Simulation summary

## W2MoSi6 (#21), +3% uniaxial strain along [100]
DFT (PBE) results
volume: 14 Å³/atom

## Ga2BC2 (#139)
r2SCAN+SOC results
volume: 11 Å³/atom

## NiAuIn2 (#10), +1.5% biaxial strain in the (100) plane
DFT (PBE) results
volume: 21 Å³/atom

## MgWO4 (I41/amd)
DFT (PBEsol) results
volume: 13 Å³/atom
experiment: MgWO4 (P2/c): volume 11.00 Å³/atom (diffraction)

## ZrSi3C4 (#156)
GFN1-xTB (tight binding) results
volume: 13 Å³/atom

## InN (F-43m)
DFT (r2SCAN) results
volume: 16 Å³/atom
experiment: InN (P63mc): volume 15.39 Å³/atom (diffraction)

## FeCoPdNi (Pmmm)
MACE-MPA-0 (machine-learned potential) results
volume: 13 Å³/atom

## ZrN (zirconium mononitride) (#194), -1.5% biaxial strain in the (0001) plane
PET-MAD-S 1.6 (machine-learned potential) results
volume: 12 Å³/atom
experiment: unstrained ZrN (Fm-3m): volume 11.99 Å³/atom (diffraction)

## PbMgS2 (#140)
PET-OMat-S (machine-learned potential) results
volume: 22 Å³/atom

## RbAuBr4 (rubidium tetrabromoaurate(III)) (#14)
PET-OMat-S (machine-learned potential) results
volume: 38 Å³/atom
experiment: volume 33.87 Å³/atom (diffraction)

## SiO2 (silicon dioxide) (#46), -1% uniaxial strain along [100]
non-SCC DFTB (tight binding) results
volume: 17 Å³/atom
experiment: unstrained SiO2 (P3221): volume 12.55 Å³/atom (diffraction)

## ordered Sn0.125Si0.375Ge0.5 (#156), +0.5% biaxial strain in the (11-20) plane
GFN1-xTB (tight binding) results
volume: 24 Å³/atom